{"compound": "BaHg2Sn2", "space_group": "P4/nmm", "method": "r2SCAN meta-GGA", "ρ_calc [g/cm³]": 8.70, "energy above the lowest-energy combination of other phases [meV/atom]": 24, "cohesive energy (E_coh) [eV/atom]": 2.34, "electronic density of states at the Fermi level N(EF) [per eV per atom]": 0.35}
{"compound": "TiNiBe2", "space_group": "R-3m", "method": "r2SCAN meta-GGA", "ΔEf [eV/atom]": -0.34}
{"compound": "Cs2NiPt2Se4", "space_group": "Fmmm", "method": "DD-r2SCANH with spin-orbit coupling", "calculated bandgap energy [eV]": 2.02}
{"compound": "WO3", "space_group": "Pnma", "method": "DFT (PBE)", "cell volume per atom [A^3/atom]": 14.2, "measured": "WO3 (P21/c): volume 13.24 Å³/atom (diffraction)"}
{"compound": "Ba2CrRuO6", "space_group": "Fm-3m", "method": "r2SCAN meta-GGA", "cell volume per atom [A^3/atom]": 12.6}
{"compound": "TlHgF3", "space_group": "Pm-3m", "method": "r2SCAN meta-GGA", "ΔEf [eV/atom]": -1.70}
{"compound": "Na4UO5", "space_group": "I4/m", "method": "r2SCAN meta-GGA", "cell volume per atom [A^3/atom]": 13.0}
{"compound": "RbI2Cl", "space_group": "P213", "method": "r2SCAN+rVV10", "ΔEf [eV/atom]": -1.10}
{"compound": "RbPbSb", "space_group": "Pnma", "method": "r2SCAN+rVV10", "ΔEf [eV/atom]": -0.42}
{"compound": "Zr2OsPtSb2", "space_group": "I-42d", "method": "DFT (PBE)", "calculated bandgap energy [eV]": 1.23}
{"compound": "Na2TiCl4", "space_group": "Pbam", "method": "DFT (PBE)", "ρ_calc [g/cm³]": 2.43, "energy above the lowest-energy combination of other phases [meV/atom]": 86, "cohesive energy (E_coh) [eV/atom]": 3.52}
{"compound": "Zr2NiSb3", "space_group": "P-4m2", "system": "NM calculation", "method": "r2SCAN meta-GGA", "ΔEf [eV/atom]": -0.52}
{"compound": "Bi2Th3O7Se2", "space_group": "P4/nmm", "method": "a Pourbaix diagram (r2SCAN+rVV10, with tabulated energies of ions and oxides)", "maximum percentage of non-O, non-H atoms lost to dissolution or gas evolution at pH 7 from −0.7 to 0.7 V [%]": 29, "volume of O-bearing solid corrosion products normalised to the parent volume where the parent is least stable in the −0.7 to 0.7 V window at pH 7": 0.5, "highest energy above the Pourbaix hull at pH 7 for potentials from −0.7 to 0.7 V [eV/atom]": 0.35}
{"compound": "RbAuO2", "space_group": "Cmcm", "method": "DFT (PBE)", "cell volume per atom [A^3/atom]": 23.1, "measured": "volume 20.89 Å³/atom (diffraction)"}
{"compound": "Fe3V2O8", "space_group": "P1", "method": "r2SCAN+U", "calculated direct band gap [eV]": 0.49}
{"compound": "MgNi2Ga2Bi", "space_group": "P-3m1", "method": "r2SCAN meta-GGA", "cell volume per atom [A^3/atom]": 18.2}